First-principles data

Q: What does MEAM (force field) give for monoclinic Ni$_{4}$Co (#12) (remark: without LO-TO splitting)?
A: The top zone-centre optical mode is 312 1/cm.

Q: What does r²SCAN+SOC give for the orthorhombic CuIr$_{2}$Sc$_{3}$(100) surface (#65) (slab thickness = 6.8 Å) (remark: doubtful: it includes the strain energy of another functional's geometry)?
A: The surface energy γ is 1.66 J/m2.

Task: estimate the r²SCAN+D3(BJ) result for monoclinic Sn$_{2}$TiS$_{2}$Te$_{4}$ (#12).
Answer: density of states within about 0.4 eV of the Fermi energy 0.332 states/eV per atom

Measurements on U3O8 (orthorhombic, Amm2) find a formation enthalpy of -3574.8 kJ/mol (298 K).
Task: estimate the SevenNet-l3i5 (machine-learned potential) result for trigonal U$_{3}$O$_{8}$ (#162).
Answer: enthalpy of formation -2.95 eV per atom

Task: estimate the HSE06 result for the (100) surface of NpPd2Ge2 (I4/mmm) (8.2 Å film) (remark: doubtful).
Answer: density of states within about 0.2 eV of the Fermi energy 0.536 states/eV per atom

Q: What does r2SCAN give for a neutral Zn vacancy in Mg3ZnO4 (C2/m) (32-atom cell)?
A: The total magnetization of the cell is 2 μ_B and the highest spin magnetic moment among all atomic sites is 0.292 μ_B.

Task: estimate the r2SCAN result for a neutral Ga-on-Cr antisite in CrRh6Ga (P4/mmm) (32-atom cell, from the pure elements).
Answer: formation energy -0.36 eV

Q: What does HSE12s give for the (111) surface of Sc6Si2C (Fm-3m) (5.0 Å film) (remark: doubtful: it includes the strain energy of another functional's geometry)?
A: The surface energy γ is 1.20 J/m2.

Task: estimate the r²SCANh result for a neutral F vacancy (2-fold site) in K2ZnF4 (I4/mmm) (35-atom cell).
Answer: calculated largest energy gap near the Fermi level 3.789 eV, calculated gap between the highest occupied and lowest unoccupied levels 1.500 eV, total magnetization of the cell 1 μ_B and highest spin magnetic moment among all atomic sites 0.115 μ_B

Task: estimate the r2SCAN result for tetragonal LaCa (#129).
Answer: atomic volume 40.4 Å³ per atom

Q: What does r²SCAN+D4 give for the monoclinic Ba$_{2}$SiO$_{2}$S$_{2}$(010) surface (#11) (slab thickness = 9.1 Å)?
A: The surface energy γ is 0.61 J/m2.

Q: What does HSE06 give for the trigonal Au$_{4}$Y$_{2}$Mg$_{3}$(10$\bar{1}$0) surface (#164) (slab thickness = 16.4 Å)?
A: The calculated bandgap is 0.00 eV.

Task: estimate the rev-vdW-DF2 result for an Y$_{\mathrm{Hf}}$ center in monoclinic TiZrHf$_{2}$Se$_{8}$ (#10) (substituted fraction x = 1/6).
Answer: calculated gap between the highest occupied and lowest unoccupied levels 0.000 eV

Q: What does PET-OMat-S (machine-learned potential) give for monoclinic InAgTeSe (#7)?
A: The bulk modulus K is 39 GPa.

Q: What does r²SCAN+D3(BJ) give for a Va$_{\mathrm{S}}^{0}$ center (site 2 of 3) in monoclinic WNbS$_{3}$Te (#6) (36-site supercell)?
A: The density of states within about 0.4 eV of the Fermi energy is 0.379 states/eV per atom.

Task: estimate the r2SCAN result for a Va$_{\mathrm{Zr}}^{0}$ center in tetragonal InZrY$_{2}$O (#123) (supercell size: 30 atoms, reference: pure elements).
Answer: formation energy 0.24 eV

Task: estimate the r2SCAN result for the monoclinic ZnNa$_{2}$PH(100) surface (#11) (slab thickness = 12.0 Å).
Answer: VBM depth below vacuum 2.24 eV

Q: What does r2SCAN give for a Va$_{\mathrm{O}}^{0}$ center (site 4 of 5) in tetragonal Mn$_{2}$LaSr$_{2}$O$_{7}$ (#107) (48-site supercell)?
A: The mean outward NN displacement Δr around the defect is 0.014 angstrom and the maximum change in position of a host atom is 0.249 angstrom.

Task: estimate the HISS+SOC result for the monoclinic CoY$_{3}$Te(010) surface (#11) (slab thickness = 9.7 Å) (remark: doubtful: it includes the strain energy of another functional's geometry).
Answer: surface energy γ 1.06 J/m2

Task: estimate the TM result for a W$_{\mathrm{Y}}$ center (site 2 of 2) in bixbyite Y$_{2}$O$_{3}$ (substituted fraction x = 1/16) (remark: doubtful: differences from other cells or methods may come from unequal k-meshes, smearings or other settings).
Answer: highest spin magnetic moment among all atomic sites 1.993 μ_B

Q: What does r²SCAN+rVV10 give for a neutral O interstitial in Mg4SnSiO8 (C2/m) (28-atom cell, from the pure elements) (remark: doubtful: it includes the strain energy of another functional's geometry)?
A: The formation energy is 1.31 eV.

Task: estimate the TM result for Sn substituting for Si in YAuSi (P63/mmc) (1 in 8).
Answer: density of states within about 0.4 eV of the Fermi energy 0.463 states/eV per atom

Q: What does r2SCAN give for a Pb$_{\mathrm{In}}$ center (6-fold site) in trigonal In$_{3}$Pd$_{2}$ (#164) (doped with 11.1% lead)?
A: The doped-site bond distance d$_{avg}$, averaged over the 6 nearest neighbours is 2.832 angstrom and the change in average atomic volume is 2.195 %.

Task: estimate the r2SCAN result for the orthorhombic AlAuLa(100) surface (#44) (slab thickness = 6.9 Å).
Answer: mean distance to the closest neighbouring atom 2.811 angstrom, slab thickness between the outermost nuclei 4.755 angstrom and minimum nearest-neighbour distance 2.584 angstrom

Q: What does WC give for the hexagonal CuSrAs(11$\bar{2}$0) surface (#194) (slab thickness = 8.4 Å) (remark: doubtful: it includes the strain energy of another functional's geometry)?
A: The surface energy γ is 1.10 J/m2.

In experiments on AgBr0.75I0.25 (alloy, Fm-3m), the band gap is 2.45 eV (4.2 K, analysis of the indirect optical absorption edge).
Q: What does r²SCANh give for tetragonal Ag$_{4}$Br$_{3}$I (#121)?
A: The calculated largest energy gap near the Fermi level is 2.255 eV and the calculated gap between the highest occupied and lowest unoccupied levels is 2.255 eV.

Task: estimate the HISS result for the tetragonal AlAu$_{4}$Ti$_{3}$(100) surface (#139) (slab thickness = 6.6 Å).
Answer: net spin moment 0.56 μ_B/atom

Task: estimate the PBEsol result for the (100) surface of IrRh2Co4 (C2/m) (4.2 Å film).
Answer: density of states within about 0.2 eV of the Fermi energy 1.356 states/eV per atom, spin polarization near E$_{F}$ -30.33 % and highest spin magnetic moment among all atomic sites 1.885 μ_B

Task: estimate the HSE06 result for a Va$_{\mathrm{Ti}}^{0}$ center in monoclinic TiGe$_{3}$O$_{8}$ (#10) (48-site supercell).
Answer: calculated largest energy gap near the Fermi level 2.199 eV, calculated gap between the highest occupied and lowest unoccupied levels 0.324 eV, total magnetization of the cell 4 μ_B and highest spin magnetic moment among all atomic sites 0.796 μ_B

Task: estimate the r2SCAN result for the tetragonal Al$_{2}$Ir$_{3}$Mo(101) surface (#123) (slab thickness = 13.8 Å).
Answer: density of states within about 0.2 eV of the Fermi energy 0.358 states/eV per atom

Q: What does r2SCAN give for the (10-10) surface of RhCo (P-3m1) (11.3 Å film)?
A: The surface energy γ is 2.40 J/m2.

Q: What does r²SCAN+D3(BJ) give for a Ga$_{\mathrm{Be}}$ center in orthorhombic BeSiN$_{2}$ (#33) (substituted fraction x = 1/8)?
A: The total magnetization of the cell is 1 μ_B and the highest spin magnetic moment among all atomic sites is 0.075 μ_B.